We ran r²SCAN+SOC on ZrCuGeSi in P4/nmm, tetragonal and found that its volume is 16 A^3/atom.
When zinc orthogermanate (Zn2GeO4) in I-42m, tetragonal is calculated with HSE06, the volume is 13 A^3/atom. When Zn2GeO4 (R-3) is measured, the volume is 13.41 Å³/atom (diffraction).
When SrZnAg in P-6m2, hexagonal is calculated with optB88-vdW, the volume is 26 A^3/atom.
When Sc3InN4 in I4/mmm, tetragonal is calculated with PET-OMat-S+D3(BJ) (machine-learned potential), the volume is 12 A^3/atom.
We ran r2SCAN on Ca2Al2In in Immm, orthorhombic and found that its volume is 26 A^3/atom.
We ran PBEsol on PtCuGa2 in I-4m2, tetragonal and found that its volume is 14 A^3/atom.
When B2 CoGa in Pm-3m is calculated with HSE06, the volume is 11 A^3/atom. When it is measured, the volume is 11.98 Å³/atom (diffraction).
When In4P2AsSb in P3m1 (at 1 GPa) is calculated with GFN1-xTB (tight binding), the volume is 28 A^3/atom.
When Mg2BeHgZn2Te3S3 in P1, triclinic is calculated with r2SCAN, the volume is 25 A^3/atom.
When MgZnSe2 in R3m (-1.2% biaxial strain in the (0001) plane) is calculated with r2SCAN, the volume is 24 A^3/atom.
We ran LAK on ScAlN2 in R-3m, rhombohedral (at 16 GPa) and found that its volume is 9 A^3/atom.
We ran r²SCAN+D3(BJ) on Mg2Zn2S3Te in Amm2 (-1.2% uniaxial strain along [010]) and found that its volume is 23 A^3/atom.
When Mg2AuAg in Fm-3m, cubic is calculated with PBEsol, the volume is 17 A^3/atom.
We ran PET-OMat-S (machine-learned potential) on Ti2Mo2Ru in I4/mmm, tetragonal and found that its volume is 15 A^3/atom.
When Ag5BrI4 in I4/mmm, tetragonal is calculated with r2SCAN, the volume is 28 A^3/atom.
We ran HSE06 on CaRhZn in Imma and found that its volume is 18 A^3/atom.
We ran LC-ωPBE on Au2ZnSiSe4 in I-4, tetragonal and found that its volume is 23 A^3/atom.
We ran r2SCAN on MgCdZnO3 in P63mc and found that its volume is 13 A^3/atom.
We ran PET-OMat-S (machine-learned potential) on GaAlN2 in I-42d, tetragonal and found that its volume is 11 A^3/atom.
When W4Si3Ge5 in Imm2 (at 15 GPa) is calculated with PBEsol, the volume is 13 A^3/atom.
When BeAu2Br4 in I-42m is calculated with PBEsol, the volume is 27 A^3/atom.
When ZrNbAl6 in Cmmm, orthorhombic is calculated with r2SCAN, the volume is 17 A^3/atom.
We ran BLYP on Mg6LaZr in P4/mmm and found that its volume is 25 A^3/atom.
We ran PBEsol on Pd3Zn in Pm-3m, cubic (-0.75% biaxial strain in the (001) plane) and found that its volume is 14 A^3/atom.